DFT results

Calculations on trigonal Zn4S3Se [P3m1] with PBEsol yield an a-axis lattice constant of 3.835 Å, a c-axis lattice parameter of 12.57 Å, a D_calc of 4.531 g/cm³ and a mean nearest-neighbour distance of 2.334 Å. With PBE, we obtain for orthorhombic Pd3Cu [Cmmm] (+0.8% biaxial strain parallel to (001)) (remark: doubtful) a strain energy of 1.384 meV/atom. Calculations on wurtzite ZnS [P63mc] with PBEsol+D3 yield an electron effective mass m* of 0.18 m_0. Experiment gives it an electron mass of 0.28 m_e (experimental value quoted from Madelung's 1992 compilation). Calculations on a 2D sheet of Mn2AsPS6 (in-plane strain: +1.5%, biaxial) with r²SCAN (remark: doubtful) yield an electron affinity of 5.61 eV. With PBEsol, we obtain for YGaN2 [P3m1] (-1.2% biaxial strain in the (0001) plane) an a-axis lattice constant of 3.478 Å, a c-axis lattice parameter of 5.524 Å, a D_calc of 5.357 g/cm³, a mean nearest-neighbour distance of 2.015 Å, a shortest Y–neighbor distance in the first coordination shell of 2.150 Å and a longest Y bond length in the first coordination shell of 2.307 Å. With GW (G0W0@PBE), we obtain for 2H-stannic sulfide (ε_[11-20] = -1%, uniaxial) a calculated minimum direct band gap of 2.560 eV. When unstrained SnS2 (CdI2 type (C6), P-3m1) is measured, the smallest direct gap is 2.88 eV (direct transition, optical absorption). Calculations on rhombohedral CuScOS [R3m] with PBEsol yield a D_calc of 4.517 g/cm³, a mean nearest-neighbour distance of 2.124 Å, an a-axis lattice constant of 3.665 Å, a c-axis lattice parameter of 14.85 Å and an average nearest-neighbor distance at the 3-coordinate Sc site of 2.118 Å. Calculations on cubic Sc2O3 [Ia-3] with r²SCAN (remark: doubtful: it includes the strain energy of another functional's geometry) yield a ΔEf of -3.89 eV/atom. As measured, Sc2O3 (Ia-3) has a formation enthalpy of -1909 kJ/mol (C-type (bcc), 298.15 K). Calculations on rhombohedral Li2PBiO6 [R3] with r2SCAN+rVV10 (remark: doubtful) yield a hole effective mass (harmonic mean over directions) of 2.982 m_0. Calculations on orthorhombic LaYHf2O7 [Imma] with r²SCAN yield an electron effective mass m* of 0.72 m_0. Calculations on FeCoNi [Imm2] (-1% uniaxial strain along [100]) with PBEsol yield a longest Co bond length in the first coordination shell of 2.496 Å and a mean transverse strain ε_trans of 0.305 %. With PBE, we obtain for Si2As2O [Cmc21] a static εr of 11.1. Calculations on B2S2Te [I41md] (-3.6% uniaxial strain along [110]) with PET-MAD-S 1.6 (machine-learned potential) yield a strain energy of 9.773 meV/atom and a uniaxial stress σ (positive in tension) of -5.318 GPa. With MACE-MPA-0 (machine-learned potential), we obtain for trigonal AuBiSe2 [P3m1] an atomic volume of 32.9 Å³/atom. With PBEsol, we obtain for orthorhombic WNb2 [Fmmm] (keeping the WMo2 lattice) a density of electronic states g(E) within roughly 0.2 eV on either side of the Fermi level of 0.752 states/eV per atom and an average Fermi velocity of 6.687 10⁵ m/s. With SCAN, we obtain for W2Sn2S3Se5 [P3m1] a density of electronic states g(E) within roughly 0.4 eV on either side of the Fermi level of 0.175 states/eV per atom. With PBE0, we obtain for trigonal Mg3P2 (trimagnesium diphosphide) [P-3m1] a calculated VBM–CBM gap of 2.53 eV. Experiment gives Mg3P2 (Ia-3) a band gap of 1.6 eV (approximate value). Calculations on trigonal Nb2AgCu3 [P3m1] with SevenNet-0 (machine-learned potential) yield a ΔEf of 0.22 eV/atom. With r²SCAN, we obtain for rhombohedral Cs6OCl4 [R-3c] an electron effective mass m* of 0.42 m_0. With PBE, we obtain for tetragonal Mg2CdZnO4 [P4/mmm] (ε_[110] = -1%, uniaxial) an atomic volume of 11.0 Å³/atom. Calculations on orthorhombic InB2N3 [Fmm2] with rVV10 yield a ΔEf of -0.56 eV/atom. With PBEsol, we obtain for tetragonal LaTiAl2O6 [P4/nbm] an atomic volume of 10.1 Å³/atom. Calculations on monoclinic Si2CGe [Cm] (under biaxial strain of +2.4% in the (010) plane, other dimensions fixed) with PBEsol yield a mean nearest-neighbour distance of 2.076 Å, a shortest C–neighbor distance in the first coordination shell of 1.913 Å and a longest C bond length in the first coordination shell of 2.159 Å. With PBE, we obtain for B2 nickel monoaluminide an atomic volume of 12.1 Å³/atom. As measured, it has a volume of 11.96 Å³/atom (diffraction).